Within DFT (PBEsol), WVC2 in P-6m2 is found to have an elastic stiffness coefficient c13 of 169.8 GPa, an elastic stiffness coefficient c33 of 843.6 GPa, an elastic stiffness coefficient c44 of 190.5 GPa, a direction-averaged Drude plasma frequency of 4.207 eV, an in-plane Drude plasma frequency of 4.584 eV and a free-carrier plasma energy in the c direction of 3.329 eV.
ordered InSe0.5S0.5 in R3m was studied in DFT-LDA, where its elastic stiffness coefficient c13 equals 15.53 GPa, its elastic stiffness coefficient c33 equals 36.96 GPa, its elastic stiffness coefficient c44 equals 11.68 GPa and its Poisson's ratio (Voigt–Reuss–Hill average) equals 0.268.
ordered W0.5Mo0.5N in P3m1 was studied in DFT (PBEsol), where its elastic stiffness coefficient c13 equals 249.0 GPa, its elastic stiffness coefficient c33 equals 677.3 GPa, its elastic stiffness coefficient c44 equals 50.69 GPa, its direction-averaged Drude plasma frequency equals 5.195 eV, its in-plane Drude plasma frequency equals 4.566 eV and its free-carrier plasma energy in the c direction equals 6.266 eV.
TiIrNiAl in P4mm was studied in DFT (PBEsol), where its elastic stiffness coefficient c13 equals 181.3 GPa, its elastic stiffness coefficient c33 equals 242.3 GPa, its elastic stiffness coefficient c44 equals 106.2 GPa, its direction-averaged Drude plasma frequency equals 4.799 eV, its in-plane Drude plasma frequency equals 4.460 eV and its free-carrier plasma energy in the c direction equals 5.415 eV.
TiPt2Al in P4mm was studied in r2SCAN meta-GGA, where its elastic stiffness coefficient c13 equals 123.4 GPa, its elastic stiffness coefficient c33 equals 307.5 GPa, its elastic stiffness coefficient c44 equals 66.69 GPa and its Poisson's ratio (Voigt–Reuss–Hill average) equals 0.363.
CdZn2Se2Te in P3m1 was studied in DFT (PBE), where its elastic stiffness coefficient c13 equals 29.08 GPa, its elastic stiffness coefficient c33 equals 89.55 GPa, its elastic stiffness coefficient c44 equals 17.71 GPa, its Poisson's ratio (Voigt–Reuss–Hill average) equals 0.311, its polycrystalline longitudinal elastic wave velocity vl equals 3.751 km s⁻¹ and its polycrystalline transverse sound velocity equals 1.966 km s⁻¹.
Within r2SCAN meta-GGA, TiAg2Al in P4mm is found to have an elastic stiffness coefficient c13 of 96.36 GPa, an elastic stiffness coefficient c33 of 138.2 GPa, an elastic stiffness coefficient c44 of 64.37 GPa, a Poisson's ratio (Voigt–Reuss–Hill average) of 0.317, a polycrystalline longitudinal elastic wave velocity vl of 4.930 km s⁻¹ and a polycrystalline transverse sound velocity of 2.551 km s⁻¹.
rutile SnO2 in P42/mnm (biaxial ε∥ = -1.5%, (001) plane) was studied in DFT (PBEsol), where its elastic stiffness coefficient c13 equals 161.3 GPa, its elastic stiffness coefficient c33 equals 408.6 GPa, its elastic stiffness coefficient c44 equals 95.80 GPa, its energy relative to the unstrained structure equals 5.405 meV per atom, its average in-plane stress (tensile positive) equals -4.508 GPa and its Poisson's ratio (Voigt–Reuss–Hill average) equals 0.316. Measurements on unstrained SnO2 (P42/mnm) find a C13 of 156 GPa (single crystal, ultrasonic pulse superposition), a C33 of 449.6 GPa (single crystal) and a Poisson's ratio of 0.291 (polycrystal, 293 K). Measurements on unstrained SnO2 (cassiterite (rutile structure), P42/mnm) find a C44 of 103.1 GPa (298 K).